Computed values

HfNbNi2 (P4/mmm) / GGA-PBEsol (remark: without LO-TO splitting) / highest zone-center phonon frequency 199 cm⁻¹
monoclinic NiP2 (C2/c) / GGA-PBEsol (remark: without LO-TO splitting) / highest zone-center phonon frequency 461 cm⁻¹
KMgAs (potassium magnesium arsenide) (P4/nmm), +3% biaxial strain in the (100) plane, other dimensions held / PW91 (remark: without LO-TO splitting) / highest zone-center phonon frequency 278 cm⁻¹
3C-SiC (F4̄3m), -1.2% uniaxial strain along [001] / RPBE (remark: without LO-TO splitting) / highest zone-center phonon frequency 774 cm⁻¹ [measured: unstrained SiC (3C (zinc blende), F-43m): highest zone-centre phonon = 797.5 cm⁻¹ (292 K, FTIR reflectance)]
AgIn3As2Se2 (P-4m2) / PET-OMAD-S (machine-learned potential) (remark: without LO-TO splitting) / highest zone-center phonon frequency 219 cm⁻¹
Ge1 Si5 (P3m1), +0.75% biaxial strain in the (0001) plane / GFN1-xTB (tight binding) (remark: without LO-TO splitting) / highest zone-center phonon frequency 430 cm⁻¹
S3 Sb1 Tl3 (R3m) / GGA-PBE (remark: without LO-TO splitting) / highest zone-center phonon frequency 309 cm⁻¹ [measured: highest zone-centre phonon = 326 cm⁻¹ (powder, 77 K, infrared absorption)]
SnO₂ (tin oxide) (I4̄2d) / r2SCAN+D3(BJ)-ATM (remark: without LO-TO splitting) / highest zone-center phonon frequency 826 cm⁻¹ [measured: SnO2 (rutile, P42/mnm): highest zone-centre phonon = 779.2 cm⁻¹ (powder, Raman)]
SrPbZrTiO6 (I-4) / SevenNet-l3i5 (machine-learned potential) (remark: without LO-TO splitting) / highest zone-center phonon frequency 775 cm⁻¹
YAl₃Ga₂N₆ (yttrium aluminum gallium nitride) (P3m1), -3.6% biaxial strain in the (0001) plane, other dimensions held / GGA-PBEsol (remark: without LO-TO splitting) / highest zone-center phonon frequency 793 cm⁻¹
BaI₂ (barium iodide) (P3̄m1) / PBE+D3(BJ) (remark: without LO-TO splitting) / highest zone-center phonon frequency 98 cm⁻¹
Zr₃NbSe₈ (zirconium niobium selenide) (Pmm2) / GFN1-xTB (tight binding) (remark: doubtful: it relaxed to a cell whose proportions differ from the given one's by over 8%; without LO-TO splitting) / highest zone-center phonon frequency 247 cm⁻¹
HgCdSeTe (P3m1) / MACE-MPA-0 (machine-learned potential) (remark: without LO-TO splitting) / highest zone-center phonon frequency 139 cm⁻¹
MgPb (Pmma), -1.5% biaxial strain in the (001) plane / EAM (force field) (remark: doubtful: it relaxed to a cell whose proportions differ from the given one's by over 8%; without LO-TO splitting) / highest zone-center phonon frequency 204 cm⁻¹
MgZnO2 (P3m1) / GGA-PBEsol (remark: without LO-TO splitting) / highest zone-center phonon frequency 535 cm⁻¹
Mg4 S1 Se1 Te2 (Pm) / SevenNet-0 (machine-learned potential) (remark: without LO-TO splitting) / highest zone-center phonon frequency 314 cm⁻¹
Ta-W-Co compound TaWCo₆ (P6̄m2) / DFT-LDA (remark: without LO-TO splitting) / highest zone-center phonon frequency 320 cm⁻¹
SrZn₂P₂ (strontium zinc phosphide) (P3̄m1) / PET-MAD-S 1.6 (machine-learned potential) (remark: without LO-TO splitting) / highest zone-center phonon frequency 299 cm⁻¹ [measured: SrZn2P2 (P-3m1): highest zone-centre phonon = 313 cm⁻¹ (film, Raman)]
Ni₂LiAg₃H₄ (nickel lithium silver hydride) (Amm2) / PET-OMat-S (machine-learned potential) (remark: without LO-TO splitting) / highest zone-center phonon frequency 1592 cm⁻¹
KLiAu₂S₂ (potassium lithium gold sulfide) (Amm2), +1.6% biaxial strain in the (001) plane / r2SCAN+D3(BJ)-ATM (remark: without LO-TO splitting) / highest zone-center phonon frequency 336 cm⁻¹
CdCl₂ (cadmium chloride), 2D slab / GGA-PBEsol (remark: without LO-TO splitting) / highest zone-center phonon frequency 234 cm⁻¹
GeSi2 (P3m1) / GGA-PBEsol (remark: without LO-TO splitting) / highest zone-center phonon frequency 484 cm⁻¹
Li2O (Pn-3m) / RPBE (remark: without LO-TO splitting) / highest zone-center phonon frequency 716 cm⁻¹ [measured: Li2O (antifluorite, Fm-3m): highest zone-centre phonon = 520 cm⁻¹ (powder, Raman spectroscopy)]
ScTlSe₂ (scandium thallium selenide) (R3̄m), -3.6% uniaxial strain along [0001] / PET-OMat-S (machine-learned potential) (remark: without LO-TO splitting) / highest zone-center phonon frequency 249 cm⁻¹
B1 In1 N3 Sc1 (P3̄m1) / PET-OMat-S (machine-learned potential) (remark: without LO-TO splitting) / highest zone-center phonon frequency 1048 cm⁻¹
CdSnO₂ (cadmium tin oxide) (P4mm) / rev-vdW-DF2 (remark: without LO-TO splitting) / highest zone-center phonon frequency 468 cm⁻¹
Mg3P2 (P-3m1) / PET-OMat-S+D3(BJ) (machine-learned potential) (remark: without LO-TO splitting) / highest zone-center phonon frequency 354 cm⁻¹
S5 Te1 Zn6 (P3m1) / SevenNet-l3i5 (machine-learned potential) (remark: without LO-TO splitting) / highest zone-center phonon frequency 319 cm⁻¹
NiAs-type PtSn, -3% uniaxial strain along [11-20] / MACE-MPA-0 (machine-learned potential) (remark: without LO-TO splitting) / highest zone-center phonon frequency 162 cm⁻¹
rhodochrosite (MnCO₃) / GGA-PBEsol (remark: without LO-TO splitting) / highest zone-center phonon frequency 1411 cm⁻¹ [measured: highest zone-centre phonon = 1419 cm⁻¹ (rhodochrosite (calcite type), 300 K, Raman spectroscopy)]
tetragonal WSi₂ (I4/mmm), -1.5% biaxial strain in the (100) plane / MACE-MPA-0 (machine-learned potential) (remark: without LO-TO splitting) / highest zone-center phonon frequency 428 cm⁻¹ [measured: WSi2 (I4/mmm): highest zone-centre phonon = 450 cm⁻¹ (film, Raman scattering)]
RbYF₄ (rubidium yttrium fluoride) (R3̄m) / PET-MAD-S 1.6+D3(BJ) (machine-learned potential) (remark: without LO-TO splitting) / highest zone-center phonon frequency 462 cm⁻¹